Simulation summary

Pb2HfTiO6 [Imm2, No. 44], at a pressure of 8 GPa by PBEsol → longest distance from O to its first shell of neighbours 2.078 Å, change in volume -5.949 %
Hf2SnGeO8 [Cmm2, No. 35] by LMBJ → calculated smallest direct gap 4.644 eV
Cd2Zn3S2Te3 [R3m], at 1.5 GPa by HSE06 → calculated band gap 0.96 eV
CaPd2Sn [P4/mmm, No. 123] by HSE06 → elastic constant C13 70.58 GPa, elastic constant C33 110.1 GPa, elastic constant C44 18.82 GPa, Poisson's ratio (Hill average) 0.371, longitudinal speed of sound in a polycrystal 3.894 km/s, transverse speed of sound in a polycrystal 1.765 km/s
Mo3Rh [P63/mmc], on the lattice of Ru3Rh by AM05 → density of states within about 0.2 eV of the Fermi level 1.180 states/eV per atom
CaSb2SnO6 [R3, No. 146], +2.25% [1-100]/[0001] shear strain by HSE06+BSE (remark: doubtful: the k-points may have missed a band edge, or a crossing of bands) → energy of the lowest bright exciton 3.808 eV
Rb2V2BrCl5 [Amm2] by PBEsol (remark: not the ground state; doubtful) → net moment 0.45 μB per atom
NaGeAs [P63mc, No. 186] by PET-OMAD-S (machine-learned potential) (remark: without LO-TO splitting) → top optical phonon 262 cm⁻¹
Mo5Al [P2/m] by HSE06 → volume 15.2 Å³ per atom
Cs2RbWF6 [Fm-3m, No. 225] by r2SCAN → volume 20.7 Å³ per atom
Hf3TiO8 [Immm], on the lattice of Hf3SiO8 by r2SCAN → lowest optical phonon at the zone centre (negative if imaginary) 23.15 cm⁻¹, mean electronic relative permittivity 4.948, long-wavelength refractive index (mean over directions) 2.224
Mn2GaC MAX phase [P63/mmc, No. 194] by rSCAN → density of states within about 0.2 eV of the Fermi level 0.358 states/eV per atom, spin polarisation near the Fermi level -40.79 %, largest spin moment on one atom 2.590 μB [experimental value: Mn2GaC (P63/mmc): ordered moment = 1.51 μB (film, 150 nm, for Mn, 300 K, neutron diffraction)]
Au2Al2SSe3 [C2, No. 5] by MACE-MPA-0 (machine-learned potential) → energy of formation -0.52 eV per atom
KHI2 [I4/mcm, No. 140] by PBEsol → hole mass (harmonic mean over directions) 0.697 m_e, shear modulus (Hill average) 5.69 GPa, Young's modulus (Hill average) 14.51 GPa, elastic constant C11 22.21 GPa, elastic constant C12 11.63 GPa
HfTiSn2C4 [P3m1, No. 156] by r2SCAN → lattice constant a 3.522 Å, lattice constant c 11.43 Å, density 6.925 g/cm³, mean distance to the nearest neighbour 2.123 Å
MgSc2Cd [P4/mmm, No. 123], in the unit cell of MgSc2In by r2SCAN → density of states within about 0.2 eV of the Fermi level 0.911 states/eV per atom, mean Fermi velocity 3.535 10⁵ m/s, Drude plasma energy (mean over directions) 4.216 eV, Drude plasma energy (in the basal plane) 4.294 eV, Drude plasma energy (along c) 4.056 eV, resistivity times mean free path, ρλ (mean over directions) 13.01 10⁻¹⁶ Ω m²
ScNbV2P2 [I4mm] by PET-OMAD-S (machine-learned potential) → bulk modulus 169 GPa
Sc2N [P63mc] by HSE12 → calculated band gap 0.00 eV
gallium phosphide [P42/mnm, No. 136] by HSE06 → calculated band gap 1.88 eV [experimental value: GaP (phase not stated): band gap = 2.25 eV (300 K, thermal band gap)]
lithium stannate [Cmmm, No. 65], -1.2% [100] uniaxial strain by GLLB-SC → calculated band gap 5.03 eV
Ga5AlN6 [P3m1, No. 156] by GAM → mean electronic relative permittivity 5.305, long-wavelength refractive index (mean over directions) 2.303, birefringence (extraordinary less ordinary index) -0.004
ZrVB4 [Immm, No. 71] by PBEsol → lowest optical phonon at the zone centre (negative if imaginary) 241.3 cm⁻¹, electron-phonon coupling constant λ 0.286, electrons' mean free path at 300 K 10.06 nm
K2CdSiTe4 [I-42m, No. 121] by PBEsol → bulk modulus 20 GPa
Fe2CoGe [P4/mmm, No. 123] by HSE06 (remark: doubtful) → elastic constant C44 94.68 GPa, Poisson's ratio (Hill average) 0.264, longitudinal speed of sound in a polycrystal 5.645 km/s, transverse speed of sound in a polycrystal 3.195 km/s, elastic Debye temperature 451.8 K